Calculated properties

VPoCl$_{6}$ (space group #146) by r2SCAN+U -> largest site-resolved magnetic moment 2.50 μ_B, magnetization 0.00 T, energy gain of the FM state over the most stable alternative spin configuration -1 meV per magnetic atom
Au$_{3}$AsSe (space group #160) by r2SCAN+D4 -> mass density 11.05 g/cm³, DOS(E$_{F}$) 0.105 per eV per atom
TaB (space group Cmcm) by r2SCAN -> mass density 14.18 g/cm³, signed distance to the hull of all other phases (positive above) -69 meV/atom, atomization energy per atom 7.96 eV atom⁻¹, DOS(E$_{F}$) 0.20 per eV per atom [lab value: density 14.29 g/cm³ (CrB type, X-ray)]
EuRh$_{3}$B (space group #221) by PBE -> V/N 15.2 Å3/atom [lab value: volume 14.69 Å³/atom (diffraction)]
Cs$_{2}$GaH$_{3}$ (space group #164) by an optimally tuned hybrid with spin-orbit coupling -> calculated energy gap 2.18 eV
RbTaF$_{6}$ (space group #166) by G₀W₀@r2SCAN (with r2SCAN's spin-orbit coupling added) -> calculated minimum direct band gap (G0W0+SOC) 11.03 eV, calculated energy of the minimum direct gap above E$_{g}$ in G₀W₀ with SO coupling 0.07 eV
LaSbSiO6 (space group P-31c) by r2SCAN -> formation energy from the elements -2.69 eV atom⁻¹
Li4BiSe2I3 (space group R-3m) by r2SCAN+D4 -> formation energy from the elements -1.15 eV atom⁻¹